Calculations on WMo5N6 (space group C2/m) (-1% uniaxial strain along [010]) with GGA-PBEsol yield a V/N of 10 Å^3/atom.
With GGA-PBEsol, we obtain for YBiSc8Ga2N12 (space group C2/m) a V/N of 12 Å^3/atom.
Calculations on IrCo3Si8 (space group R-3m) (at 4 GPa) with r²SCAN yield a V/N of 13 Å^3/atom.
With r²SCAN, we obtain for yttrium indate (YInO3) (space group R32) a V/N of 14 Å^3/atom. In experiments on YInO3 (P63cm), the volume is 13.86 Å³/atom (diffraction).
Calculations on HfGe2NbO8 (space group C222) with MACE-MPA-0 (machine-learned potential) yield a V/N of 13 Å^3/atom.
Calculations on CaHfO2S (space group P4/mmm) with GGA-PBE yield a V/N of 17 Å^3/atom.
Calculations on AgCd2CCl (space group Pmm2) (P4mm order) with PET-OMAD-S (machine-learned potential) yield a V/N of 18 Å^3/atom.
With PET-OMat-S (machine-learned potential), we obtain for Li8VO6 (space group R-3) a V/N of 8 Å^3/atom.
Calculations on Ni5Al3 (space group Cmmm) (-1% biaxial strain in the (001) plane) with GGA-PBEsol yield a V/N of 11 Å^3/atom.
With GGA-PBE, we obtain for lanthanum scandium oxide (LaScO3) (space group P2_1/m) a V/N of 16 Å^3/atom. When LaScO3 (Pnma) is measured, the volume is 13.31 Å³/atom (diffraction).
Calculations on tetradymite-type Bi2SeTe2 (space group R-3m) with GFN1-xTB (tight binding) yield a V/N of 28 Å^3/atom.
Calculations on Cr2Sb2Ga2O9 (space group Pbam) with PBE+U yield a V/N of 13 Å^3/atom.